DFT results

According to r²SCAN+rVV10, Rb2CuPd2S4 [C2/m] has a mean atomic volume of 23.7 Å³/atom.
According to r2SCAN meta-GGA, CrAgAl2 [P-3m1] has a mean atomic volume of 16.7 Å³/atom.
At the r²SCAN+rVV10 level, CsVSe2 [I-42d] shows a mean atomic volume of 32.5 Å³/atom.
At the HSE06 hybrid DFT level, Ag3VO4 [Cmcm] shows a mean atomic volume of 16.1 Å³/atom. In experiments on Ag3VO4 (C2/c), the volume is 14.55 Å³/atom (153 K, diffraction).
According to r²SCAN+U, Ni3IrO6 [R3] has a mean atomic volume of 10.0 Å³/atom.
At the r²SCAN+rVV10 level, InSi2Sb [Cc] shows a mean atomic volume of 27.5 Å³/atom.
At the r2SCAN meta-GGA level, TiBN2 [Amm2] shows a mean atomic volume of 9.8 Å³/atom.
According to HSE06 hybrid DFT, Sr2ReO4 [P4/n] has a mean atomic volume of 16.8 Å³/atom.
According to r2SCAN meta-GGA, ZrNb2O5 [P-1] (no spin) has a mean atomic volume of 12.6 Å³/atom.
At the r2SCAN meta-GGA level, RaSnWO6 [P21/m] shows a mean atomic volume of 17.3 Å³/atom.
At the r²SCAN+rVV10 level, Ag2CdGeTe2Se2 [C2] shows a mean atomic volume of 28.6 Å³/atom.
According to r2SCAN meta-GGA, YGeO3 [P41212] has a mean atomic volume of 13.7 Å³/atom.
According to DFT (PBEsol), V7CrGa4N4 [P63mc] has a mean atomic volume of 11.3 Å³/atom.
At the DFT (PBEsol) level, L21 Co2TaAl shows a mean atomic volume of 12.8 Å³/atom.
According to r2SCAN meta-GGA, Al3OF7 [C2] has a mean atomic volume of 9.6 Å³/atom.
At the r²SCAN+rVV10 level, GeSeS [P-1] shows a mean atomic volume of 26.7 Å³/atom.